{"formula": "Tl3SbS4", "sg": "I-43m", "xc": "PBE", "formation energy per atom [eV/atom]": -0.28}
{"formula": "ordered NiSi0.25Ge0.75", "sg": "Pm", "case": "Al atom occupying a Ge lattice site (Al_Ge) (site 3 of 3), 8.33% Al doping", "xc": "r2SCAN+SOC", "mean density of states in a window of roughly ±0.4 eV centred on EF [states/eV per atom]": 0.296}
{"formula": "ordered GaSe0.25S0.75", "sg": "P3m1", "case": "Br atom occupying a Se lattice site (Br_Se), -2.4% biaxial strain in the (0001) plane, 1/4 doping", "xc": "PBE+D3(BJ)", "remark": "doubtful: the moment doesn't fit the electron count, so bands are partly filled on this k-mesh", "net μ_spin per cell [μ_B]": 0.778, "maximum local spin moment [μ_B]": 0.049}
{"formula": "Ta3CN2", "sg": "P-6m2", "case": "Nb atom occupying a Ta lattice site (Nb_Ta) (next to 6 N), substituted fraction x = 1/12", "xc": "PET-OMAD-S (machine-learned potential)", "ΔE_sub [eV]": 0.06}
{"formula": "NbCr3C4", "sg": "C2/m", "xc": "PBE", "magnetic moment [Bohr magnetons per atom]": 0.54}
{"formula": "cubic BaSnO3", "sg": "Pm-3m", "experimental value": "bulk modulus 146 GPa (cubic, ceramic)", "xc": "MACE-MPA-0 (machine-learned potential)", "bulk elastic modulus [GPa]": 133}
{"formula": "CoCuSi2", "sg": "Pmn2_1", "xc": "PBEsol", "volume [A^3/atom]": 12.1}
{"formula": "ordered Al0.5Ga0.5As0.25P0.25Sb0.5", "sg": "Pm", "xc": "revPBE", "theoretical energy of the lowest unoccupied state relative to the highest occupied state [eV]": 0.017}
{"formula": "beta-FeB", "sg": "Pnma", "case": "(001) surface, 7.9 Å film", "xc": "revPBE", "remark": "doubtful: it includes the strain energy of another functional's geometry", "surface energy [J/m2]": 2.52}
{"formula": "Ti3Co3Si2Ge", "sg": "P-6", "xc": "PBE", "theoretical bandgap [eV]": 0.00}
{"formula": "HfTiRuCu", "sg": "P4mm", "case": "(110) facet, 6.6 Å thin film", "xc": "PBEsol", "mean NN distance [Å]": 2.585, "vertical distance between the film's topmost and bottommost nuclei [Å]": 4.585, "smallest interatomic separation [Å]": 2.490}
{"formula": "L12 HfRh3", "case": "(111) facet, 4.5 Å thin film", "xc": "optB86b-vdW", "mean density of states in a window of roughly ±0.2 eV centred on EF [states/eV per atom]": 1.230}
{"formula": "InGa2Sb3", "sg": "Imm2", "case": "(010) facet, 20.2 Å thin film", "xc": "PET-MAD-S 1.6 (machine-learned potential)", "surface energy [J/m2]": 0.53}
{"formula": "LuGaO3", "sg": "R3c", "xc": "MACE-MPA-0 (machine-learned potential)", "elastic tensor component C44 [GPa]": 64.47, "frequency of the highest optical mode at Γ in the computed cell [cm⁻¹]": 615.5, "Poisson's ratio (Voigt–Reuss–Hill average)": 0.308, "longitudinal sound speed in the polycrystalline material [km s⁻¹]": 5.351, "transverse acoustic velocity vT in polycrystalline form [km s⁻¹]": 2.820, "Debye temperature from elastic constants [K]": 414.9}
{"formula": "Ga3PAsSb", "sg": "P3m1", "xc": "PET-OMat-S (machine-learned potential)", "bulk elastic modulus [GPa]": 55}
{"formula": "hexagonal LaCl3", "case": "(0001) facet, 6.6 Å thin film", "experimental value": "bulk LaCl3 (P63/m): band gap 7.0 eV", "xc": "HSE06@PBE", "theoretical direct gap Eg,dir [eV]": 6.458}
{"formula": "ordered Sc0.4Ga0.4Al0.2N", "sg": "R-3m", "xc": "PBEsol", "cell length a [Å]": 3.051, "lattice constant c [Å]": 36.79}
{"formula": "Ba2CaWO6", "sg": "I4/m", "case": "neutral Ba-on-Ca antisite, 40-atom cell", "xc": "PBEsol", "mean outward displacement of first-shell atoms from the defect site [Å]": 0.142, "maximum atomic displacement in the host lattice [Å]": 0.302}
{"formula": "ordered MgS0.5Se0.5", "sg": "R-3m", "case": "(11-20) facet, 3.8 Å thin film", "xc": "r2SCAN", "ionization potential (IP) [eV]": 5.59}
{"formula": "ordered Si0.5Ge0.5", "sg": "R-3m", "case": "(11-20) facet, hydrogen-terminated film, 9.9 Å thick", "xc": "HSE06", "theoretical direct gap Eg,dir [eV]": 1.621}
{"formula": "TaWO4", "sg": "Cmmm", "xc": "PBEsol", "cell length a [Å]": 7.008, "b [Å]": 7.052, "lattice constant c [Å]": 2.757, "density [g/cm^3]": 10.45, "mean NN distance [Å]": 1.992, "smallest interatomic separation [Å]": 1.972}
{"formula": "Al3In3WO12", "sg": "R3", "xc": "r2SCAN", "hole conductivity effective mass (directional harmonic mean) [mₑ]": 6.022}
{"formula": "Si3C", "sg": "Imm2", "xc": "PET-OMat-S (machine-learned potential)", "volume [A^3/atom]": 15.0}
{"formula": "LiCrPBr", "sg": "P3m1", "xc": "HSE06", "theoretical widest gap in the density of states around EF [eV]": 1.231, "theoretical energy of the lowest unoccupied state relative to the highest occupied state [eV]": 1.231, "maximum local spin moment [μ_B]": 3.267}